First-principles data

Crystal & Symmetry & System & Method & Remark & Result & measured \\
\hline
BaCaSr2Zn2Bi4 & Cm & +3% (001) biaxial strain & PET-OMat-S (machine-learned potential) & - & E(ε) − E(0) 9.199 meV/atom; mean in-plane stress σ_∥ (positive = tensile) 1.470 GPa & - \\
GaB5P6 & P3m1 & +3% (10-10) biaxial strain & DFT-PBEsol & - & average volume per atom 13.3 Å³ per atom & - \\
CsNaLiNiO2 & I-4m2 & - & DFT-r2SCAN & - & average volume per atom 16.2 Å³ per atom & - \\
C4H5N3O5 & P-1 & - & DFT-r2SCAN & doubtful & m_e* 4.85 m₀ & - \\
Au8Cd3 & C2/m & - & DFT-r2SCAN & - & average DOS within approximately ±0.4 eV of the Fermi level 0.273 states/eV per atom & - \\
MnCoGe & P63/mmc & -1.5% uniaxial strain along [11-20] & HISS & - & average DOS within approximately ±0.2 eV of the Fermi level 0.208 states/eV per atom; DOS spin polarization near E_F -4.39 %; largest local spin magnetic moment μ_spin 3.884 Bohr magnetons & MnCoGe (hexagonal Ni2In-type, P63/mmc): ordered moment 2.4 μB (for Mn, NMR) \\
Mo4Zr & I4/m & - & PBEsol+DMFT & - & largest paramagnetic-state d-shell local moment at long times 0.000 Bohr magnetons; max. instantaneous d moment 1.759 Bohr magnetons; mass enhancement m*/m 1.083 & - \\
PdNi7Ge4 & P-3m1 & - & optPBE-vdW & - & average DOS within approximately ±0.4 eV of the Fermi level 0.533 states/eV per atom & - \\
C10F22 & P-1 & - & r2SCAN+D3(BJ) & - & average volume per atom 11.1 Å³ per atom & - \\
Li2Ba2AsBi & P-6m2 & - & DFT-PBEsol & - & bulk modulus B_0 34 GPa & - \\
WFeIr2 & P4/mmm & - & DFT (LDA) & - & enthalpy of formation -0.27 eV atom⁻¹ & - \\
FeCo2Ni & I-4m2 & - & SevenNet-0 (machine-learned potential) & - & frequency of the lowest Γ-point optical mode (negative values denote imaginary frequencies) 148.7 cm^-1 & - \\
In6Al3GaP10 & Pm & -4.5% (100) biaxial strain, out-of-plane dimension fixed & DFT-HSE06 & - & computed minimum direct energy gap 1.804 eV; hole conductivity effective mass (directional harmonic mean) 0.285 m₀; E(ε) − E(0) 59.57 meV/atom; mean in-plane stress σ_∥ (positive = tensile) -9.877 GPa & - \\
BaEu4Y4 & I4/mmm & - & DFT-PBEsol & - & bulk modulus B_0 25 GPa & - \\
C4H4S2 & P21 & - & HSE06+D3 & - & computed minimum direct energy gap 2.918 eV & - \\
GaBSb2 & P-4m2 & - & optB88-vdW & - & VRH shear modulus G 40.66 GPa; Hill-averaged Young's modulus 99.31 GPa; C11 117.2 GPa; C12 21.72 GPa; C13 37.39 GPa; C33 107.1 GPa & - \\